MgGaAlO4 (Imma), -2.4% uniaxial strain along [100] by DFT-PBEsol -> E(ε) − E(0) 4.846 meV/atom, uniaxial stress σ (positive in tension) -6.274 GPa
IrSb3 (Im-3), -2.4% uniaxial strain along [111] by revTPSS -> E(ε) − E(0) 6.310 meV/atom, uniaxial stress σ (positive in tension) -3.318 GPa
RbLaS2 (R-3m), +2% biaxial strain in the (0001) plane by PET-OMat-S (machine-learned potential) (remark: without LO-TO splitting) -> highest optical phonon frequency at Γ 226 cm^-1
ordered Sn$_{0.1}$Ge$_{0.9}$ (#44) by DFT-r2SCAN -> average volume per atom 24.0 Å³/atom
rutile SnO$_{2}$ by MACE-MPA-0 (machine-learned potential) -> average volume per atom 12.5 Å³/atom [experimental value: volume = 11.92 Å³/atom (diffraction)]
Fe$_{3}$PtPd (#99) by DFT-PBEsol -> formation energy -0.07 eV per atom
ordered Hf$_{0.75}$Zr$_{0.25}$Se$_{2}$ (#25) by HSE06@PBE -> calculated energy band gap 1.06 eV
β-PbF$_{2}$ by DFT-PBE -> B$_{0}$ 68 GPa [experimental value: bulk modulus = 64 GPa (neutron diffraction under pressure)]